First-principles data

CuP2 (P21/c), on the r2SCAN structure
functional: HSE06 hybrid DFT
calculated band gap E$_{g}$: 1.52 eV
experimental value: band gap 1.51 eV (optical absorption edge at room temperature)

KF (Fm-3m)
functional: r2SCAN-L
lattice parameter along the a axis: 5.309 Å
experimental value: a = 5.34 Å (298 K, x-ray diffraction)

Li2In2SiSe6 (Cc), on the r2SCAN+rVV10 structure
functional: LC-ωPBE
calculated E$_{g}$^dir: 7.11 eV
experimental value: optical gap 2.54 eV (at an unstated temperature)

tetragonal WBaO$_{4}$
functional: r2SCAN+rVV10
remark: the highest of several in any direction
LO(Γ) frequency: 905 cm-1

blue gold (In$_{2}$Au)
functional: r2SCAN+D3
B$_{0}$: 75 GPa

orthorhombic SiSe2 (Ibam), on the r2SCAN+rVV10 structure
functional: r2SCAN+rVV10 with independent particles and HSE06's gap, where absorption reaches 1 per μm
remark: by direct transitions alone, 0.82 eV above the indirect gap
calculated optical gap: 3.45 eV
experimental value: SiSe2 (phase not stated): band gap 2.4 eV

rutile CrO$_{2}$
functional: rVV10
formation energy per atom: -2.12 eV per atom
experimental value: formation enthalpy -139.4 kcal/mol (298 K)

YNi2B2C (I4/mmm)
functional: B3LYP
elastic stiffness c33: 236 GPa
elastic stiffness c44: 63.9 GPa
elastic stiffness c66: 108 GPa
experimental value: C33 261 GPa (single crystal, 300 K, resonant ultrasound spectroscopy), C44 64.4 GPa (300 K, ultrasound), C66 143 GPa (single crystal, 300 K, ultrasonic time of flight)